SrSiO3 in Pm-3m by r²SCAN -> V/N 9.7 Å^3/atom [observed: SrSiO3 (C2/c): volume = 14.87 Å³/atom (293 K, diffraction)]
HfMgF6 in P312, trigonal by r²SCAN0 -> V/N 12.9 Å^3/atom
CoCr in P4/mmm, tetragonal by GGA-PBE -> V/N 10.9 Å^3/atom
HgAgRb2F6 in I4/mmm, tetragonal by r²SCAN -> V/N 18.0 Å^3/atom
Zn2Co3Fe11 in Pm-3m, cubic by r²SCAN -> V/N 11.8 Å^3/atom
Os5Hf3Sc4 in P4/mmm, tetragonal by r²SCAN -> V/N 18.5 Å^3/atom
LaLiS2 in Pna2_1, orthorhombic by r²SCAN -> V/N 24.5 Å^3/atom
HfCl3 in P-62m, hexagonal by r²SCAN+rVV10 -> V/N 25.8 Å^3/atom
LiCoAsO4 in Pc by GGA-PBE -> V/N 13.3 Å^3/atom
Sr2BC3N3 in R3m, rhombohedral by r²SCAN -> V/N 18.1 Å^3/atom
NiYSr8 in Cmcm, orthorhombic by r²SCAN -> V/N 48.4 Å^3/atom
GaMnCrC in R3m, rhombohedral by GGA-PBE -> V/N 11.2 Å^3/atom
Cs2LiLaBi2 in P42/nmc by r²SCAN -> V/N 43.7 Å^3/atom
B1 SrS by GGA-PBE -> V/N 27.8 Å^3/atom [observed: volume = 27.27 Å³/atom (diffraction)]
GeAs2Te4 in C2/m, monoclinic by vdW-DF3-opt2 -> V/N 28.5 Å^3/atom
Hf2WO7 in P-3 by GGA-PBE -> V/N 15.2 Å^3/atom